First-principles data

Crystal; Symmetry; Case; expt.; Theory; Result
cubic Cd2Sn3O8; P4332; -; -; G0W0 with spin-orbit coupling; computed energy band gap 3.49 eV
tetragonal SrGa4; I4/mmm; -; volume 21.22 Å³/atom (120 K, diffraction); r2SCAN; volume per atom 21.0 Å3/atom
chalcopyrite CdSnAs2; I-42d; (110) surface; -; r²SCAN+rVV10; ionization potential 5.18 eV
monoclinic HfZr5N6; C2/m; -; -; r²SCAN, with independent particles; "k (film, λ = 365 nm) 0.61; optical constant n of the film at a wavelength of 365 nm 0.90"
AgCu2SbTe4; I-42m; -; -; HSEsol; magnetization M 0.00 μ_B/atom
orthorhombic BaMg2S3; Cmcm; -; -; r²SCAN+rVV10; "lowest optical phonon frequency at Γ 63 cm⁻¹; wavenumber of the highest vibrational mode at the Brillouin zone center with TO–LO splitting 444 cm⁻¹"
cubic La2Rh6B; Fm-3m; -; -; r2SCAN; volume per atom 16.2 Å3/atom
alpha-Sr3(PO4)2; -; gap: HSE06, wavelength: 589, thickness: 500; -; r2SCAN; computed Kane energy parameter of the lowest vertical band-to-band transition 0.04 eV
monoclinic Cu2CdSnTe2S2; C2; -; -; Meep, on r²SCAN+rVV10 with the gap of HSE06; "wire-grid extinction ratio (ER) at λ = 365 nm 15.3 dB; wire-grid polarizer transmittance at 365 nm 74 %"
tetragonal ordered InSb0.5As0.5; P-4m2; -; InSb0.5As0.5 (alloy, zinc blende, F-43m): band gap 0.11 eV (film, 5 K, magneto-infrared transmission); HSEsol; computed energy band gap 0.14 eV
MnPt6Cu; Fm-3m; -; -; r2SCAN; "volumetric mass density 18.19 g/cc; E_coh 5.46 eV per atom"
MgHgSe2; I-42d; -; -; HSEsol; "computed Eg^dir 1.62 eV; computed band gap in the presence of spin-orbit coupling 1.50 eV; volumetric mass density 5.88 g/cc; ΔE vs. competing phases 23 meV atom⁻¹"